Calculated properties

1. CaCoRuSiGe [P4mm]: DFT (r2SCAN) DOS near EF (about ±0.4 eV) 0.598 states/eV per atom
2. Cu-Ni compound Cu3Ni [P63/mmc], fixed Cu3Al cell: MS-PBEl DOS near EF (about ±0.2 eV) 0.544 states/eV per atom
3. lanthanum silver oxide (LaAg3O4) [Pm-3n]: LDA (VWN) calculated band gap 0.0 eV
4. CuCoSnS4 [Imma]: AM05 (remark: doubtful: it includes the strain energy of another functional's geometry) formation energy per atom -0.4 eV/atom
5. hexagonal La2O3, +1.5% [1-100]/[0001] shear strain: DFT (PBEsol) E_strained − E_unstrained 0.725 meV/atom, τ 0.972 GPa
6. lanthanum zirconium oxide (La2Zr2O7) [Fd-3m], biaxial ε∥ = +2%, (001) plane: HLE16 (remark: doubtful) hole effective mass mh* harmonically averaged over directions 0.963 m_0
7. Y2ScNi9 [R-3m], at 6 GPa: DFT (PBEsol) calculated band gap 0.0 eV
8. Cr-Pt compound CrPt7 [Fm-3m]: OFR2 magnetization M 0.5 μ_B/atom
9. strontium indium oxide (SrIn2O4) [Ama2], biaxial ε∥ = +0.75%, (001) plane: r2SCAN-L electron band mass 0.32 m_0
10. Cu3Au-type NbIr3: DFT (PBEsol) DOS near EF (about ±0.2 eV) 0.394 states/eV per atom, Fermi-surface average of vF 6.090 10⁵ m/s, GH 221.8 GPa, VRH-averaged elastic modulus E 549.2 GPa, single-crystal elastic constant C11 569.5 GPa, single-crystal elastic constant C12 238.7 GPa
11. orthopyroxene MgGeO3: hybrid DFT (HSE06) lowest zone-centre optic mode frequency (negative when imaginary) 59.93 cm⁻¹
12. Ba2HgS3 [Pnma]: DFT (r2SCAN) calculated smallest direct gap 1.727 eV
13. KAgHgS2 [C2/m], -1.5% biaxial strain in the (010) plane: hybrid DFT (HSE06) maximum distance from Hg to its first-shell neighbors 2.543 angstrom, strain perpendicular to the (010) plane 0.745 %
14. magnesium tin zinc oxide (Mg2SnZnO4) [P2/m]: DFT (r2SCAN) (remark: doubtful) hole effective mass mh* harmonically averaged over directions 1.321 m_0
15. cesium barium cadmium arsenide (Cs2BaCdAs2) [P-4m2]: hybrid DFT (HSE06) unit-cell parameter a 5.194 angstrom, unit-cell edge length c 8.542 angstrom, mass density 4.795 g/cc, mean nearest-neighbour (NN) spacing 3.325 angstrom
16. ordered Cd0.25Zn0.75S0.25Se0.75 [Cm]: TASK calculated band gap 2.6 eV
17. lanthanum bromide (LaBr3) [P63/mmc]: DFT (r2SCAN) calculated band gap 2.7 eV; vs measured: LaBr3 (P63/m): optical gap = 5.4 eV (10 K, synchrotron luminescence excitation spectra)
18. CoNi3Al2 [Pmmm], spins up-up-down: DFT (PBEsol) mean nearest-neighbour (NN) spacing 2.463 angstrom
19. Pt-Zn compound PtZn7 [Fm-3m], ε_biax = +1.5% in the (110) plane, all other strains zero: DFT (r2SCAN) (remark: doubtful) E_strained − E_unstrained 4.633 meV/atom
20. Ta-Ti-Co compound TaTiCo2 [P4/mmm], -3% [001] uniaxial strain: DFT (PBEsol) DOS near EF (about ±0.2 eV) 1.301 states/eV per atom, Fermi-surface average of vF 3.169 10⁵ m/s, E_strained − E_unstrained 2.036 meV/atom, axial stress under uniaxial loading (tensile positive) -2.388 GPa
21. NpIr2Ge2 [I4/mmm]: HISS DOS near EF (about ±0.2 eV) 0.258 states/eV per atom, spin polarization near the Fermi level 7.85 %, largest local magnetic moment (spin contribution) 3.842 Bohr magnetons
22. nickel nitride (Ni8N) [Fm-3m], ferromagnetic configuration: DFT (PBEsol) unit-cell parameter a 7.119 angstrom, mass density 8.903 g/cc, mean nearest-neighbour (NN) spacing 1.984 angstrom; vs measured: Ni8N (Fm-3m): a = 7.25 Å (film, electron diffraction)
23. Nb-W-Mo compound NbWMo [C2/m], at a pressure of 4 GPa: DFT (r2SCAN) volume per atom 16 Å³/atom
24. Ba-Pd-Sn compound BaPdSn2 [Pnma]: PET-MAD-S 1.6 (machine-learned potential) formation energy per atom -0.6 eV/atom
25. Ti-Zn-Cu compound TiZnCu [P6/mmm]: PET-OMAD-S (machine-learned potential) volume per atom 14 Å³/atom
26. strontium molybdenum sulfide (Sr3MoS6) [P21/c]: DFT (r2SCAN) mass density 3.640 g/cc, mean nearest-neighbour (NN) spacing 2.562 angstrom, unit-cell parameter a 6.809 angstrom, b-axis lattice constant 7.382 angstrom, unit-cell edge length c 11.89 angstrom, angle between the a and c axes of the conventional cell 122.7 degrees
27. palladium lead chloride (PdPbCl6) [R-3m]: rev-vdW-DF2 volume per atom 27 Å³/atom
28. ordered In0.5Al1.5NP [P3m1]: DFT (r2SCAN) DOS near EF (about ±0.2 eV) 0.076 states/eV per atom
29. Mn2FeAs [F-43m], +1% biaxial strain in the (110) plane: BEEF-vdW (remark: doubtful) DOS near EF (about ±0.2 eV) 0.742 states/eV per atom, Fermi-surface average of vF 1.689 10⁵ m/s, spin polarization near the Fermi level 97.56 %, largest local magnetic moment (spin contribution) 2.679 Bohr magnetons
30. La6C2SnSb [Fm-3m]: DFT (PBEsol) volume per atom 27 Å³/atom
31. niobium tungsten sulfide (Nb3WS6) [R3]: DFT (r2SCAN) (remark: doubtful: it includes the strain energy of another functional's geometry) formation energy per atom -1.0 eV/atom
32. Rb2Sn2PBi [P3m1]: SevenNet-l3i5 (machine-learned potential) volume per atom 37 Å³/atom